Computed values

- demicheleite-(I) (BiSI), (010) surface, 4.2 Å thick film: PBE0@PBE calculated lowest direct band-gap energy E_dir 3.743 eV; vs measured: bulk BiSI (Pnma): smallest direct gap = 1.63 eV (room-temperature photoluminescence peak)
- C16 Zr2Fe(101) surface, 4.2 Å thick film: MACE-MPA-0 (machine-learned potential) surface energy γ 1.65 J/m²
- ordered Mg0.4Cd0.2Hg0.4S0.4Te0.6(010) surface in Cm, #8, 6.5 Å thick film: hybrid DFT (HSE06) calculated lowest direct band-gap energy E_dir 2.536 eV
- GaAl4As5 in Imm2, (100) surface, 6.1 Å film: HSE06@PBE E_vac − E_VBM 5.70 eV
- Sr2PbO4-type Cd2SnO4: DFT (r2SCAN) B0 156 GPa
- ordered Al0.625In0.125Ga0.25P0.25As0.75 in Pm, #6: PET-OMat-S (machine-learned potential) atomic volume 23.5 Å3/atom
- NaCl-type CeTe(001) surface, 12.5 Å thick film: DFT (PBEsol) average nearest-neighbor distance ⟨dNN⟩ 3.086 Å, slab thickness d between the centres of the outermost atoms 9.866 Å, shortest nearest-neighbor distance 3.031 Å
- In2AlAs2Sb in Imm2, #44: DFT (PBEsol) wavenumber of the lowest-lying optical phonon at the Brillouin zone centre (negative if imaginary) 45.15 1/cm
- Pd2BiSb(11-20) surface in P-6m2, #187, 4.2 Å thick film: r2SCAN+rVV10 (remark: doubtful: it includes the strain energy of another functional's geometry) surface energy γ 0.75 J/m²
- Al5InAs6 in Cm, #8: PET-OMAD-S (machine-learned potential) formation energy from the elements -0.39 eV atom⁻¹
- AgInS2(11-20) surface in P3m1, #156, 6.1 Å thick film: DFT (PBEsol) E_vac − E_VBM 5.48 eV
- α-cristobalite GeO2(001) surface, 7.2 Å thick film: DFT (r2SCAN) average nearest-neighbor distance ⟨dNN⟩ 1.710 Å, slab thickness d between the centres of the outermost atoms 6.351 Å, shortest nearest-neighbor distance 1.628 Å
- Ga2AlAs3 in Cm, #8, with -1% equibiaxial strain applied parallel to (001): DFT (r2SCAN) calculated max. energy gap near EF 1.439 eV, calculated ε(lowest unoccupied) − ε(highest occupied) 1.439 eV
- RuCoGeSi in P21, (100) surface, 13.9 Å film: DFT (PBE) (remark: doubtful: it includes the strain energy of another functional's geometry) surface energy γ 1.53 J/m²
- La2ScFeO6(11-20) surface in P-6m2, #187, 3.8 Å thick film: DFT (PBE) (remark: not the ground state) electron affinity 2.96 eV
- matlockite-type LaOCl(101) surface, 14.2 Å thick film: DFT (r2SCAN) surface energy γ 0.98 J/m²